Calculated properties

At the r²SCAN level, the (0001) surface of Rh7Pt2 (space group P-31m) (13.2 Å film) shows an average nearest-neighbour interatomic distance of 2.680 Å, a slab thickness between the outermost nuclei of 11.01 Å and a closest atom–atom distance of 2.667 Å.

At the rVV10 level, a 2D sheet of ordered In0.75Ga0.25Se (space group Cm) (1 monolayer) shows a heat of formation of -0.41 eV per atom.

According to PBEsol, La2Fe2GeSi (space group P4mm) has a DOS within ~0.4 eV of E_F of 0.920 states/eV per atom.

According to rMS-RPBEl, neutral V_Bi in Pt2BiSb (space group P-6m2) (32-atom simulation cell) has a DOS within ~0.4 eV of E_F of 0.506 states/eV per atom.

According to vdW-DF-cx, aluminium nitride (AlN) (space group P42/mnm) has an elastic stiffness c44 of 97.09 GPa, a ν_VRH of 0.285, a calculated Vickers hardness (empirical relation) of 13.55 GPa, a speed of sound (longitudinal, polycrystalline) of 9.840 km/s, a speed of sound (shear waves, polycrystal) of 5.397 km/s and a Debye temperature from elastic constants of 804.4 K. In experiments on AlN (P63mc), the Poisson's ratio is 0.24 (ceramic, 298 K, hot-pressed), the longitudinal speed of sound is 10.92 km/s (single crystal, average of measured single-crystal elastic constants), the transverse speed of sound is 6280 m/s (ceramic) and the Debye temperature is 1150 K (298 K). In experiments on AlN (wurtzite, P63mc), the Knoop hardness is 1200 kgf/mm² (300 K).

At the HSE06 level, the (0 1 0) surface of W2CoNi (space group C2/m) (6.9 Å thick) shows a magnetic moment of 0.47 μB/atom.

At the LDA level, MgZn6O7 (space group Cm) shows a calculated max. energy gap near E_F of 0.869 eV and a calculated electronic gap between occupied and empty levels of 0.869 eV.

According to PET-OMat-S (machine-learned potential), Bi3SbS2Se2Te2 (space group Pm) (remark: doubtful: it includes the strain energy of another functional's geometry) has a heat of formation of -0.27 eV per atom.

At the PET-MAD-S 1.6 (machine-learned potential) level, Hf2ZnC (space group R-3m) shows a V/N of 16.0 Å³ per atom.

According to MS1, the (11-20) surface of BaPdCuSi (space group R3m) (8.4 Å thick) (remark: doubtful: it includes the strain energy of another functional's geometry) has a surface energy per unit area of 0.85 J/m².

At the BLYP level, the (1 1 0) surface of ScZrZn2 (space group P4/mmm) (9.2 Å thick) shows a calculated band gap of 0.00 eV.

At the vdW-DF3-opt2 level, the (1 1 0) surface of BaYAgSe3 (space group Cmcm) (8.1 Å thick) shows a CBM depth below vacuum of 3.19 eV.

At the rVV10 level, As_S in ordered InSe0.75S0.25 (space group P63mc) (1 out of 6) shows a substitution energy E_sub of 1.55 eV.

According to r²SCAN, a neutral C interstitial in Si4CGe3 (space group C2) (64-atom cell, from the pure elements) has an energy of formation of 2.85 eV.

According to PET-MAD-S 1.6 (machine-learned potential), the (11-20) surface of MgHg3S3Se (space group R3m) (6.3 Å thick) has a surface energy per unit area of 0.35 J/m².

At the r²SCAN level, Fe_Pt in Y2PtAg (space group P4/mmm) (1 out of 8) (remark: doubtful) shows a DOS within ~0.4 eV of E_F of 0.700 states/eV per atom, a net μ_spin per cell of 1.584 Bohr magnetons and a largest on-site spin moment of 2.549 Bohr magnetons.

At the HSE06 level, Ru_Ag (4-fold site) in Ag6SiSO8 (space group I41/amd) (1 out of 12) (remark: doubtful: the moment doesn't fit the electron count, so bands are partly filled on this k-mesh) shows a calculated max. energy gap near E_F of 0.284 eV, a calculated electronic gap between occupied and empty levels of 0.000 eV, a net μ_spin per cell of 3.25 Bohr magnetons and a largest on-site spin moment of 2.787 Bohr magnetons.

According to optB88-vdW, Ag_Mg (site 2 of 5) in Mg15Sb (space group P-6m2) (1 out of 45) has a DOS within ~0.4 eV of E_F of 0.398 states/eV per atom.

At the r2SCAN+D3(BJ)-ATM level, a sheet of Hf2Zr2S5Te3 (space group Pm) (3 layers) shows a DOS within ~0.2 eV of E_F of 0.111 states/eV per atom.

At the B3LYP level, Ag_Au in CsRb2Au3As2 (space group R-3m) (1 out of 12) (remark: doubtful: it relaxed to a cell whose proportions differ from the given one's by over 8%) shows a calculated max. energy gap near E_F of 2.125 eV and a calculated electronic gap between occupied and empty levels of 2.125 eV.

At the PBEsol level, a (11-20) slab of InGa4Bi (thickness of about 7 Å, with substitution of the outermost Ga by Sn) shows an E_vac − E_F of 3.78 eV.

According to HSE06, Ba2LuBiO6 (space group Fm-3m) has a calculated max. energy gap near E_F of 3.433 eV and a calculated electronic gap between occupied and empty levels of 3.433 eV.

At the rVV10 level, Sn_In (site 1 of 4) in ordered InSe0.5S0.5 (space group P63mc) (1 out of 24) (remark: doubtful) shows a net μ_spin per cell of 0.257 Bohr magnetons and a largest on-site spin moment of 0.036 Bohr magnetons.

According to DD-RSH-CAM, RbNa2AuO2 (space group Pnnm) has a calculated max. energy gap near E_F of 5.226 eV and a calculated electronic gap between occupied and empty levels of 5.226 eV.

According to r²SCAN, neutral S_i in ordered CdS0.25Se0.75 (space group Pm) (32-atom simulation cell) has a maximum atomic displacement in the host lattice of 1.203 Å.

At the r²SCAN level, RuIr3 (space group P4/mmm) shows a DOS within ~0.2 eV of E_F of 0.874 states/eV per atom and a mean Fermi speed of 6.635 10⁵ m/s.

According to rVV10, HfP2O6F2 (space group P-3m1) has an elastic stiffness c33 of 18.11 GPa, an elastic stiffness c44 of 26.91 GPa and a ν_VRH of 0.192.

At the PBEsol level, substitutional vanadium on the ruthenium site in B2 ruthenium monoaluminide (space group Pm-3m) (1 out of 16) shows a DOS within ~0.4 eV of E_F of 0.664 states/eV per atom.

According to LDA, a (11-20) slab of ScInAl (thickness of about 14 Å, with substitution of the outermost Al by Ga) has a DOS within ~0.2 eV of E_F of 0.531 states/eV per atom.

At the PBEsol level, P_S (next to 2 Sn and 1 Zr) in a sheet of ZrSnS2Te2 (1 out of 12) shows a calculated electronic gap between occupied and empty levels of 0.000 eV.

According to PBEsol, SrNi2Ge (space group R-3m) has an elastic stiffness c13 of 25.81 GPa, an elastic stiffness c33 of 115.3 GPa, an elastic stiffness c44 of 16.08 GPa, a ν_VRH of 0.305, a speed of sound (longitudinal, polycrystalline) of 4.540 km/s and a speed of sound (shear waves, polycrystal) of 2.404 km/s.

At the PBEsol+DMFT level, Ta2NbCoWMo4 (space group Cm) shows a largest local d moment surviving at long times in the paramagnet of 0.740 Bohr magnetons, a largest instantaneous d-electron local moment of 1.763 Bohr magnetons and an effective mass enhancement of 1.455.